| compound | symmetry | theory | remark | ΔHf [eV per atom] | expt. |
|---|---|---|---|---|---|
| AlNb3 | No. 166 | MACE-MPA-0 (machine-learned potential) | - | -0.15 | AlNb3 (Pm-3n): formation enthalpy -77 kJ/mol (powder, 298 K, Knudsen effusion vapour pressure) |
| TaCo2Sn | No. 225 | DFT (PBEsol) | - | -0.18 | - |
| SrLaInO4 | No. 107 | DFT (PBEsol) | - | -2.59 | - |
| WMoC | No. 119 | PET-OMat-S (machine-learned potential) | - | -0.01 | - |
| Cd3ZnTe4 | Pm | r2SCAN meta-GGA | - | -0.55 | - |
| Be2BiBr | No. 156 | DFT-LDA | - | 0.29 | - |
| Ta2NbP3 | No. 174 | r2SCAN meta-GGA | - | -0.47 | - |
| CoCu2Ag | No. 10 | DFT (PBE) | - | 0.27 | - |
| SnZnSSe | P3m1 | DFT (PBE) | - | -0.45 | - |
| HfPdNi2Ge2 | No. 99 | DFT (PBE) | doubtful: it includes the strain energy of another functional's geometry | -0.41 | - |
| CdSnSTe | No. 38 | DFT-LDA | - | -0.39 | - |
| Ta2ZrMoC2 | No. 156 | PET-OMAD-S (machine-learned potential) | - | -0.53 | - |
| Mg10TlAl | No. 5 | revTPSS | doubtful: it includes the strain energy of another functional's geometry | 0.00 | - |
| Ta2Nb3N5 | No. 8 | DFT (PBEsol) | doubtful: it includes the strain energy of another functional's geometry | -1.37 | - |
| ZrHfS4 | No. 123 | DFT (PBE) | - | -1.32 | - |
| V2CGe | No. 194 | MACE-MPA-0 (machine-learned potential) | - | -0.52 | - |